With r2SCAN, we obtain for Re1 S4 Ti1 (space group P-6m2, hexagonal) a density of states within about 0.2 eV of the Fermi level of 0.485 states/eV per atom, a spin polarisation near the Fermi level of 63.32 % and a largest spin moment on one atom of 0.413 μB.
Calculations on TiNbCo4 (space group F-43m) with PBEsol yield a density of states within about 0.2 eV of the Fermi level of 1.507 states/eV per atom.
Measurements on ZrN (Fm-3m) find a shear modulus of 157 GPa (cubic rocksalt), a Young's modulus of 510 GPa (fcc), a C11 of 471 GPa (rock salt) and a C12 of 88 GPa (295 K, neutron scattering). With PW91, we obtain for rocksalt zirconium(III) nitride a density of states within about 0.2 eV of the Fermi level of 0.330 states/eV per atom, a mean Fermi velocity of 10.31 10⁵ m/s, a shear modulus (Hill average) of 149.9 GPa, a Young's modulus (Hill average) of 375.6 GPa, an elastic constant C11 of 528.5 GPa and an elastic constant C12 of 114.9 GPa.
Calculations on Hg2SnS2Te (space group Imm2) with AM05 yield a density of states within about 0.2 eV of the Fermi level of 0.299 states/eV per atom.
With WC, we obtain for In1 Pb2 (space group I4/mmm, tetragonal) a density of states within about 0.2 eV of the Fermi level of 0.538 states/eV per atom and a mean Fermi velocity of 11.93 10⁵ m/s.
Calculations on Fe1 La1 Na1 O6 Ta1 (space group F-43m, cubic) (6 GPa) with r2SCAN yield a density of states within about 0.2 eV of the Fermi level of 0.386 states/eV per atom, a spin polarisation near the Fermi level of -100 % and a largest spin moment on one atom of 0.911 μB.
With r2SCAN, we obtain for WCrP2Cl2 (space group P-6m2) (at 1.5 GPa) a density of states within about 0.2 eV of the Fermi level of 0.793 states/eV per atom.
With LDA, we obtain for SnSi3 (space group C2/m) a density of states within about 0.2 eV of the Fermi level of 0.203 states/eV per atom.
Calculations on KCuMoN2 (space group P-4m2) with PBE yield a density of states within about 0.2 eV of the Fermi level of 0.558 states/eV per atom.
Calculations on O6 Pb2 Ru1 Ta1 (space group Pmm2, orthorhombic) with rev-vdW-DF2 yield a density of states within about 0.2 eV of the Fermi level of 0.308 states/eV per atom, a spin polarisation near the Fermi level of -45.29 % and a largest spin moment on one atom of 0.687 μB.
With PBE, we obtain for MnP-type platinum monogermanide (space group Pnma, orthorhombic) (+2% [010] uniaxial strain, lateral dimensions fixed) a density of states within about 0.2 eV of the Fermi level of 0.289 states/eV per atom, an energy relative to the unstrained cell of 3.836 meV/atom and a uniaxial stress, positive in tension of 3.664 GPa.
With PBEsol, we obtain for Hg2WO4 (space group I4/mmm) a density of states within about 0.2 eV of the Fermi level of 0.350 states/eV per atom.
With PBEsol, we obtain for Cd1 Se1 Sn1 Te1 (space group P4/mmm, tetragonal) (lattice fixed to that of PbSnSeTe) a density of states within about 0.2 eV of the Fermi level of 0.238 states/eV per atom and a mean Fermi velocity of 6.005 10⁵ m/s.
With optB88-vdW, we obtain for zincblende iron mononitride (space group F-43m, cubic) (-0.8% uniaxial deformation along [110]) a density of states within about 0.2 eV of the Fermi level of 0.619 states/eV per atom, a mean Fermi velocity of 3.759 10⁵ m/s, an energy relative to the unstrained cell of 0.445 meV/atom and a uniaxial stress, positive in tension of -1.863 GPa.
Calculations on Hf1 Mo1 Se5 (space group I4mm, tetragonal) with AM05 yield a density of states within about 0.2 eV of the Fermi level of 0.620 states/eV per atom.
Calculations on Au1 Ga1 Se1 Te1 (space group P3m1, trigonal) with PBEsol yield a density of states within about 0.2 eV of the Fermi level of 0.212 states/eV per atom and a mean Fermi velocity of 2.945 10⁵ m/s.
With r2SCAN, we obtain for a nanosheet of Mo1 S4 Sn1 a density of states within about 0.2 eV of the Fermi level of 0.373 states/eV per atom.
In experiments on LaCo5 (P6/mmm), the ordered moment is 1.6 μB (for Co, 293 K, time-of-flight neutron powder diffraction). Calculations on CaCu5-type LaCo5 (space group P6/mmm) with r2SCAN yield a density of states within about 0.2 eV of the Fermi level of 1.308 states/eV per atom, a spin polarisation near the Fermi level of -76.90 % and a largest spin moment on one atom of 1.776 μB.
Calculations on ordered Sn1.5Ge0.5C (space group P3m1, trigonal) with LDA yield a density of states within about 0.2 eV of the Fermi level of 0.150 states/eV per atom.
With PBE, we obtain for FeCoPt2B4 (space group Pm) (-1.6% biaxial strain in the (100) plane) (remark: doubtful: the average over energy may be far from the value at the Fermi level itself, and can even change the other way) a density of states within about 0.2 eV of the Fermi level of 0.233 states/eV per atom.
Calculations on Co3 Ge2 Si1 Ti3 (space group P-62m, hexagonal) with PW91 yield a density of states within about 0.2 eV of the Fermi level of 0.824 states/eV per atom, a spin polarisation near the Fermi level of 4.62 % and a largest spin moment on one atom of 0.098 μB.
Calculations on C1 Ge1 Si4 Sn2 (space group Cm, monoclinic) with r2SCAN yield a density of states within about 0.2 eV of the Fermi level of 0.079 states/eV per atom.
Calculations on HfTa2VSi4 (space group Pmm2) with rev-vdW-DF2 yield a density of states within about 0.2 eV of the Fermi level of 0.481 states/eV per atom.
Calculations on Ti3NiSi4 (space group Pm) with PBE yield a density of states within about 0.2 eV of the Fermi level of 0.513 states/eV per atom.
With PW91, we obtain for yttrium dicarbide (space group P6/mmm, hexagonal) a density of states within about 0.2 eV of the Fermi level of 0.457 states/eV per atom.
Calculations on Mn3 S2 Te1 (space group P3m1, trigonal) with PBE (remark: not the ground state) yield a density of states within about 0.2 eV of the Fermi level of 0.460 states/eV per atom, a spin polarisation near the Fermi level of -53.79 % and a largest spin moment on one atom of 4.202 μB.
With SCAN, we obtain for Al2 Rh1 Ru3 Ti2 (space group P4/mmm, tetragonal) (under biaxial strain of +1% in the (001) plane) a density of states within about 0.2 eV of the Fermi level of 0.316 states/eV per atom.
With r2SCAN, we obtain for NiCu4 (space group C2/m) (-1% biaxial strain in the (100) plane) a density of states within about 0.2 eV of the Fermi level of 0.407 states/eV per atom.
With PBE, we obtain for Ag3 Au1 (space group R-3m, rhombohedral) a density of states within about 0.2 eV of the Fermi level of 0.254 states/eV per atom and a mean Fermi velocity of 13.34 10⁵ m/s.
With LAK, we obtain for B2 C1 Li2 Y1 (space group I4/mmm, tetragonal) a density of states within about 0.2 eV of the Fermi level of 0.274 states/eV per atom.
With r2SCAN, we obtain for Fe5PtNi4 (space group P4/mmm) a density of states within about 0.2 eV of the Fermi level of 0.654 states/eV per atom, a spin polarisation near the Fermi level of -55.18 % and a largest spin moment on one atom of 3.050 μB.
Calculations on fluorite-type PtAl2 (space group Fm-3m) with LDA yield a density of states within about 0.2 eV of the Fermi level of 0.385 states/eV per atom and a mean Fermi velocity of 10.05 10⁵ m/s.